Calculated properties

We ran r2SCAN on trigonal Pb$_2$SnS$_2$Se [P$\bar{3}$m1] and found that its theoretical band gap is 0.3 eV.
We ran PET-OMAD-S (machine-learned potential) on tetragonal Zr$_3$Au$_2$In [P4/mmm] and found that its second-order elastic constant C$_{44}$ is 70.71 GPa, its Poisson's ratio from the Hill-averaged bulk and shear moduli is 0.336, its polycrystalline longitudinal elastic wave velocity v$_l$ is 3.967 km/s, its aggregate shear-wave velocity V$_S$ is 1.970 km/s and its Debye characteristic temperature from elastic data is 243.9 K.
We ran PBEsol on RbSnCl2I [P-1] (remark: doubtful) and found that its electron effective mass is 0.24 m₀.
Measurements on undoped Bi2Te2Se (kawazulite, rhombohedral tetradymite-type, R-3m) find a band gap of 0.3 eV (single crystal, 295 K, infrared reflectance with Kramers-Kronig analysis). We ran r2SCANh on Bi-site As in tetradymite-type Bi$_2$Te$_2$Se (1 in every 14 substituted) and found that its theoretical widest DOS gap near the Fermi level E$_F$ is 0.961 eV and its theoretical occupied-unoccupied gap is 0.961 eV.
When orthorhombic SrScAgSe$_3$ [Cmcm] is calculated with r2SCAN, the density is 5.461 g/cm³, the nearest-neighbor distance averaged over all atoms is 2.696 angstrom, the a-axis lattice constant is 4.087 angstrom, the lattice parameter b is 13.64 angstrom, the c-axis lattice parameter is 10.41 angstrom and the average distance from Se to its 3 nearest neighbors is 2.708 angstrom.
We ran rVV10 on Sn-site Pb in trigonal SnZrNb$_2$S$_8$ [P3m1] (1 in every 4 substituted) and found that its substitution energy is 1.4 eV.
We ran BEEF-vdW on Ti-site Zr in tetragonal TiWRu$_3$Co$_3$ [P4mm] (1 in every 4 substituted) and found that its DOS within ~0.4 eV of E$_F$ is 1.203 states/eV per atom.
We ran PBEsol on Nb-site In in D022 NbPd$_3$ (1 in every 9 substituted) and found that its substitution energy is 0.0 eV.
We ran LDA on P-site As (site 3 of 3) in rhombohedral Ga$_4$Al$_3$P$_7$ [R3] (1 in every 21 substituted) and found that its theoretical widest DOS gap near the Fermi level E$_F$ is 1.512 eV and its theoretical occupied-unoccupied gap is 1.512 eV.
We ran PBEsol on Te-site S (site 3 of 8) in monoclinic ordered Mg$_{0.125}$Cd$_{0.875}$Te [Cm] (1 in every 24 substituted) and found that its substitution energy is -0.3 eV.
We ran SevenNet-0+D3(BJ) (machine-learned potential) on orthorhombic ordered K$_{1.25}$Na$_{0.75}$O [Imm2] and found that its maximum phonon frequency at Γ (simulation cell) is 383.1 cm-1 and its E$_{mix}$ (ref. K$_2$O and Na$_2$O, both P42/mnm) is 16.98 meV per atom.
We ran WC on monoclinic CdSnO$_2$ [P2$_1$/m] and found that its theoretical min. direct gap is 1.100 eV.
When Co2NiAl5 [I4mm] is calculated with HSE12, the theoretical band gap is 0.0 eV.
When Se-site P (next to 2 Sc and 1 Ti) in rhombohedral Sc$_3$In$_3$TiSe$_8$ [R$\bar{3}$m] (with 3.12% phosphorus) is calculated with r2SCAN+D3(BJ)-ATM, the theoretical occupied-unoccupied gap is 0.000 eV.
We ran LDA on O-site N in tetragonal NaLiSeO$_4$ [I$\bar{4}$] (with 25% nitrogen) and found that its cell spin magnetic moment is 1 μ_B and its maximum local spin moment is 0.292 μ_B.
When a neutral Cu vacancy (6-fold site) in ScCu9Al2 [C2/m] (36-atom cell) is calculated with BEEF-vdW, the DOS within ~0.4 eV of E$_F$ is 0.441 states/eV per atom.
We ran r2SCAN+SOC on a neutral Ta vacancy in tetragonal Sc$_2$TaRh$_9$ [P4/mmm] (48-atom cell, μ$_i$ = μ$_i$(pure element)) (remark: doubtful: it includes the strain energy of another functional's geometry) and found that its defect formation enthalpy ΔH$_f$ is 4.7 eV.
When a (100)-oriented orthorhombic LuBiO$_3$ surface [Pnma] (t$_{film}$ = 12.2 Å) is calculated with WC, the theoretical min. direct gap is 2.380 eV.
We ran LDA on P-site S in tetragonal TiPt$_5$P [P4/mmm] (1 in every 4 substituted) and found that its DOS within ~0.4 eV of E$_F$ is 0.657 states/eV per atom.
When neutral O at an interstitial site in monoclinic ordered InP$_{0.8}$As$_{0.2}$ [C2/m] (simulation box of 30 atoms) is calculated with r2SCAN, the DOS within ~0.4 eV of E$_F$ is 0.350 states/eV per atom.
We ran PBEsol on a (11$\bar{2}$0)-oriented rhombohedral RuNi$_2$Cu surface [R3m] (t$_{film}$ = 3.8 Å) and found that its work function Φ is 4.6 eV.
When a (001)-oriented monoclinic Sc$_2$NO surface [C2/c] (t$_{film}$ = 4.4 Å) is calculated with r2SCAN+D3(BJ), the γ$_{surf}$ is 1.7 J/m².
We ran PET-MAD-S 1.6+D3(BJ) (machine-learned potential) on InAl3As3Sb [Cm] and found that its B$_0$ is 61 GPa.
When a neutral C interstitial in Ta2Mo [P-3m1] (36-atom cell) is calculated with r2SCAN+SOC, the DOS within ~0.4 eV of E$_F$ is 0.839 states/eV per atom.
We ran r2SCAN on the (100) surface of V5Al3 [I-4m2] (5.5 Å film) and found that its nearest-neighbor distance averaged over all atoms is 2.570 angstrom, its film thickness (nucleus to nucleus) is 3.921 angstrom and its shortest interatomic distance d$_{min}$ is 2.427 angstrom.
We ran r2SCAN on monoclinic Ta$_4$W$_4$Mo$_3$ [C2/m] and found that its shortest interatomic distance d$_{min}$ is 2.727 angstrom.
We ran r2SCAN on O-site N in monoclinic RaBiO$_2$I [C2/c] (1 in every 12 substituted) and found that its substitution energy is 5.0 eV.
We ran OFR2 on Au3Cu [Pm-3m] and found that its DOS within ~0.4 eV of E$_F$ is 0.295 states/eV per atom.
When a (11$\bar{2}$0)-oriented trigonal Zr$_2$TaC$_2$N surface [P3m1] (t$_{film}$ = 6.5 Å) is calculated with r2SCAN+SOC, the DOS within ~0.2 eV of E$_F$ is 0.404 states/eV per atom.
We ran PBEsol on a (110)-oriented tetragonal LiBi surface [P4/mmm] (t$_{film}$ = 7.1 Å) (remark: doubtful) and found that its γ$_{surf}$ is 0.5 J/m².
We ran rev-vdW-DF2 on neutral antisite rhenium on the tantalum sublattice (site 2 of 2) in Ta₃ReSe₈ [Imm2] (supercell of 24 atoms) (remark: doubtful: the average over energy may be far from the value at the Fermi level itself, and can even change the other way) and found that its DOS within ~0.4 eV of E$_F$ is 0.182 states/eV per atom.
We ran PBEsol on rhombohedral Ni$_2$AuSn$_4$ [R$\bar{3}$m] and found that its DOS within ~0.4 eV of E$_F$ is 0.377 states/eV per atom.